Calculated properties

compound & symmetry & system & theory & remark & result & lab value \\
\hline
Pb2ZrTiO6 & Pmm2 & +2.25% biaxial strain in the (010) plane & PBEsol & - & E(ε) − E(0) 7.412 meV per atom; direction-averaged in-plane stress σ_ip (positive for tension) 3.653 GPa & - \\
monoclinic FePS3 (iron phosphorus trisulfide) & #12 & - & vdW-DF-C09 & not the ground state & mean atomic volume 18.4 Å3/atom & volume = 19.57 Å³/atom (diffraction) \\